Simulation summary

With DFT-LDA, we obtain for KNaTiF6 (space group P312) (+3% biaxial strain in the (10-10) plane) a volume of 15.6 Å^3/atom.
Calculations on hexagonal LaNi3Cu2 (space group P6/mmm, no. 191) with HSE06 hybrid DFT yield a volume of 14.7 Å^3/atom.
Calculations on PtAl3 (space group Cmcm) with SevenNet-0 (machine-learned potential) (remark: doubtful: it relaxed to a cell whose proportions differ from the given one's by over 8%) yield a volume of 16.0 Å^3/atom.
With DFT-LDA, we obtain for monoclinic CsSbO2 (space group C2/c, no. 15) a volume of 21.9 Å^3/atom.
Calculations on hexagonal TaAuAl (space group P63/mmc, no. 194) with HSE06 hybrid DFT yield a volume of 16.5 Å^3/atom.
With r2SCAN meta-GGA, we obtain for YTi2Ir2 (space group Fmmm) a volume of 19.2 Å^3/atom.
Calculations on orthorhombic ordered Ge0.75Sn0.25O2 (space group Cmmm, no. 65) with PET-OMat-S (machine-learned potential) yield a volume of 10.5 Å^3/atom.
With PET-OMAD-S (machine-learned potential), we obtain for CrSi2-type TaGe2 (under an applied pressure of 20 GPa) a volume of 14.3 Å^3/atom. As measured, TaGe2 (P6222) at ambient pressure has a volume of 15.79 Å³/atom (diffraction).
With CAM-B3LYP, we obtain for B7P2As3Sb2 (space group R3m) a volume of 14.3 Å^3/atom.
With MACE-MPA-0 (machine-learned potential), we obtain for tetragonal ordered MnFe2Al1.5In1.5 (space group I4/mmm, no. 139) (remark: doubtful: it relaxed to a cell whose proportions differ from the given one's by over 8%) a volume of 14.7 Å^3/atom.
Calculations on monoclinic ordered Cd2Sn0.5Ge0.5O4 (space group C2/m, no. 12) with r2SCAN+D3(BJ) yield a volume of 13.2 Å^3/atom.
With HSE06+D3(BJ), we obtain for trigonal TaSnSSe3 (space group P3m1, no. 156) a volume of 21.8 Å^3/atom.
Calculations on orthorhombic YAlO3 (space group Pnma, no. 62) (uniaxially strained by -1.2% along [100]) with SevenNet-l3i5 (machine-learned potential) yield a volume of 10.4 Å^3/atom. When unstrained YAlO3 (P63/mmc) is measured, the volume is 12.34 Å³/atom (diffraction).
Calculations on Hg2BeSeTe2 (space group Imm2) (at 3 GPa) with OFR2 yield a volume of 26.7 Å^3/atom.
Calculations on Ti3Pt4 (space group I4/mmm) (-0.8% uniaxial strain along [100]) with DFT (PBEsol) yield a volume of 15.5 Å^3/atom.
Calculations on BaLaZn3In (space group P3m1) with vdW-DF2 yield a volume of 30.3 Å^3/atom.
With HISS, we obtain for orthorhombic FrPdSe2 (space group Cmcm, no. 63) a volume of 41.6 Å^3/atom.
Calculations on cubic ZrPt2Zn (space group Fm-3m, no. 225) with PET-OMAD-S (machine-learned potential) yield a volume of 16.2 Å^3/atom.
With PET-MAD-S 1.6 (machine-learned potential), we obtain for trigonal Ga2Al2N3As (space group P3m1, no. 156) (under an applied pressure of 10 GPa) a volume of 12.4 Å^3/atom.
Calculations on orthorhombic Ca3SeC3 (space group Cmmm, no. 65) (uniaxially strained by +1.5% along [010]) with r2SCAN meta-GGA yield a volume of 21.3 Å^3/atom.
Calculations on BeLi2Br4 (space group I-42m) with HSEsol yield a volume of 25.6 Å^3/atom.
Calculations on TiIrGe (space group F-43m) with DFT-LDA yield a volume of 16.8 Å^3/atom.
With DFT-LDA, we obtain for hexagonal YZnGa (space group P63mc, no. 186) (under an applied pressure of 4 GPa) a volume of 18.0 Å^3/atom.
Calculations on rhombohedral SrAg2Zn (space group R-3m, no. 166) with MACE-MPA-0 (machine-learned potential) yield a volume of 24.9 Å^3/atom.